Task: estimate the DFT (r2SCAN) result for SnSi₅ (space group P3m1, #156).
Answer: calculated smallest direct gap 0.661 eV

Q: What does PBE0 give for Ge15Si (space group Pm)?
A: The calculated smallest direct gap is 1.307 eV.

Measurements on ZnV2O6 (C2/m) find a smallest direct gap of 2.6 eV (powder, diffuse reflectance).
Q: What does optB88-vdW give for brannerite-type ZnV₂O₆?
A: The calculated smallest direct gap is 2.206 eV.

Q: What does HSE06@PBE give for Li₄BN₂Cl (space group P4/mmm, #123)?
A: The calculated smallest direct gap is 3.655 eV.

Measurements on unstrained Ta2O5 (Amm2) find a band gap of 4.0 eV (powder, diffuse reflectance).
Task: estimate the r2SCAN0 result for Ta₂O₅ (space group Cmmm, #65) (+0.75% biaxial strain parallel to (001)).
Answer: calculated smallest direct gap 5.226 eV

Task: estimate the LAK result for Cs2CdPbBr6 (space group Fm-3m) (+2% biaxial strain in the (001) plane).
Answer: calculated smallest direct gap 3.364 eV

Q: What does HSE06@PBE give for LaLi₂AlO₄ (space group C2/m, #12) (under 10 GPa)?
A: The calculated smallest direct gap is 4.314 eV.

Q: What does DFT (PBEsol) give for a sheet of HfSSe (+3.2% uniaxial strain along a shortest lattice vector)?
A: The calculated smallest direct gap is 1.308 eV.

Experiment gives NaF (Fm-3m) a band gap of 11.5 eV (approximate value).
Task: estimate the PBE0@PBE result for rock-salt NaF (space group Fm-3m).
Answer: calculated smallest direct gap 9.025 eV

Task: estimate the rev-vdW-DF2 result for AgInAsI (space group R3m) (remark: doubtful: the gap is so narrow that the bands may be crossed or inverted).
Answer: calculated smallest direct gap 0.078 eV

Q: What does HSE06@PBE give for AlBN₂ (space group Cm, #8)?
A: The calculated smallest direct gap is 4.846 eV.

Task: estimate the r2SCANh result for HfGe₂SiO₈ (space group Pm, #6) (-1.6% biaxial strain parallel to (001)).
Answer: calculated smallest direct gap 3.499 eV

Q: What does DFT (PBEsol) give for ordered Mg₀.₅Cd₀.₅ZnSiO₄ (space group C2, #5) (-1.5% biaxial strain parallel to (010))?
A: The calculated smallest direct gap is 2.713 eV.

Task: estimate the r2SCAN0 result for ordered Ge₀.₅Si₀.₅O₂ (space group P2₁, #4) (lattice fixed to that of SnSiO₄).
Answer: calculated smallest direct gap 7.308 eV

Task: estimate the hybrid DFT (HSE06) result for Pb2ZrTiO6 (space group I4mm).
Answer: calculated smallest direct gap 3.983 eV

Q: What does HSE06@PBE give for Sr₂AgInO₄ (space group P4/mmm, #123)?
A: The calculated smallest direct gap is 3.196 eV.